First-principles data

LDA predicts that MgZn2O3 [Cm] (+1.6% uniaxial strain along [100]) has a hole conductivity effective mass (directional harmonic mean) of 0.674 m₀. PET-MAD-S 1.6 (machine-learned potential) gives MgTl2As2 [R-3m, #166] (remark: without LO-TO splitting) a highest Γ-point phonon frequency of 193 cm⁻¹. LDA predicts that pyrochlore La2Ti2O7 (+1% uniaxial strain along [110]) has a cell volume per atom of 12.5 Å³ per atom. In the lab, unstrained La2Ti2O7 (P21) shows a volume of 12.65 Å³/atom (diffraction). PBE predicts that a two-dimensional structure of TiReS4 has a vacuum work function of 5.79 eV. PBE gives a sheet of Bi2Br2ClI3 (remark: doubtful) an ionization potential (IP) of 6.78 eV. PBEsol predicts that AuBSi [P63/mmc, #194] has a density of states within about 0.2 eV of the Fermi energy of 0.154 states/eV per atom. AM05 predicts that Ba2HfTiSe6 [P-3m1, #164] has a density of states within about 0.2 eV of the Fermi energy of 0.281 states/eV per atom. PET-OMAD-S (machine-learned potential) gives HfNb2N3 [P4/mmm] a GH of 147.8 GPa, an E_Hill of 376.8 GPa, an elastic constant C11 of 472.7 GPa, an elastic constant C12 of 273.9 GPa, an elastic constant C13 of 112.6 GPa and an elastic constant C33 of 564.6 GPa. PBEsol predicts that Al4N3F3 [C2, #5] (+2% biaxial strain in the (001) plane) has a hole conductivity effective mass (directional harmonic mean) of 2.131 m₀. WC predicts that AgLiNb2O6 [R3] has an E_f of -2.32 eV atom⁻¹. PBE gives cubic HfO2 [Fm-3m] a hole conductivity effective mass (directional harmonic mean) of 0.731 m₀. r2SCAN+rVV10 gives AuIn [Fm-3m, #225] a cell volume per atom of 22.6 Å³ per atom. PET-OMat-S (machine-learned potential) predicts that SnC8Si [Cm, #8] has an E_f of 0.73 eV atom⁻¹. PBE predicts that β-Si3N4 [P63/m, #176] (+0.8% uniaxial strain along [0001]) has a cell volume per atom of 10.7 Å³ per atom. In experiments on unstrained Si3N4 (P63/m), the volume is 10.39 Å³/atom (200 K, diffraction). PBEsol predicts that monoclinic AlNbO4 [C2/m, #12] (+0.5% uniaxial strain along [001]) has a hole conductivity effective mass (directional harmonic mean) of 2.834 m₀, a strain energy of 0.205 meV/atom and a uniaxial stress (tension positive) of 1.233 GPa. LDA (VWN) gives LaMnPd [Imma, #74] (on the lattice of LaMnCo) a total magnetic moment per atom of 0.90 μB/atom. Stillinger-Weber (force field) gives Hg5S3Te2 [I-4m2, #119] an elastic constant C44 of 22.66 GPa, a Poisson's ratio (Voigt–Reuss–Hill average) of 0.357, a polycrystalline longitudinal sound velocity of 3.089 km/s, a vt (polycrystal) of 1.455 km/s and an elastic-constant Debye temperature TD of 160.1 K. PBEsol predicts that CoPtSi2Ge2 [R-3m, #166] has an E_f of -0.40 eV atom⁻¹. PBEsol predicts that CdSnP2 [R3m, #160] has a cell volume per atom of 25.3 Å³ per atom. r2SCAN predicts that VPdGe [P4/nmm] has a density of states within about 0.2 eV of the Fermi energy of 0.905 states/eV per atom. PBE gives In6GaAlN8 [Pm, #6] (-1.5% biaxial strain in the (001) plane, other dimensions held) a strain energy of 6.864 meV/atom and a mean in-plane stress σ∥ (positive = tensile) of -4.893 GPa. rev-vdW-DF2 gives NiPO3 [C2/m] a total magnetic moment per atom of 0.00 μB/atom. revPBE predicts that B2 LiMg [Pm-3m, #221] (at 3 GPa) (remark: without LO-TO splitting) has a highest Γ-point phonon frequency of 351 cm⁻¹. PET-OMat-S (machine-learned potential) gives Y3Sc3InN7 [R3m, #160] (+1.5% uniaxial strain along [0001]) a strain energy of 2.728 meV/atom and a uniaxial stress (tension positive) of 4.529 GPa. PBEsol gives In2Ga3ScN6 [P3m1, #156] (on the lattice of In2Ga3AlN6) a mean NN distance of 1.959 Å and a mean bond length between the Sc site and its 4 nearest neighbours of 2.031 Å. LDA gives Sn2GeSiO8 [Cmmm] (+0.75% uniaxial strain along [010]) a calculated smallest valence-to-conduction band gap at the same k-point of 1.112 eV. HSE06 gives InGaO3 II a calculated energy gap of 3.26 eV. In experiments on InGaO3 (β-Ga2O3 type, C2/m), the band gap is 3.3 eV (approximate). PBE gives Cd2TiO4 [Pbam, #55] a hole conductivity effective mass (directional harmonic mean) of 1.206 m₀, a GH of 44.74 GPa and an E_Hill of 121.2 GPa. CHGNet 0.3.0 (machine-learned potential) predicts that Cd2TeSe [P-4m2] (-4.5% biaxial strain in the (001) plane, other dimensions held) has a strain energy of 36.52 meV/atom and a mean in-plane stress σ∥ (positive = tensile) of -4.382 GPa. PBEsol gives matlockite-type LaOCl an εs of 15.6. Measurements on LaOCl (P4/nmm) find a static permittivity of 10.8 (nanostructure, along c). PBE gives a sheet of SnGeSb4Te8 (+0.8% uniaxial strain in its plane, at right angles to a shortest lattice vector) a calculated smallest valence-to-conduction band gap at the same k-point of 0.360 eV. PBE gives Ag2TaNbO6 [R3, #146] (-1% biaxial strain in the (11-20) plane) a calculated energy gap of 1.91 eV.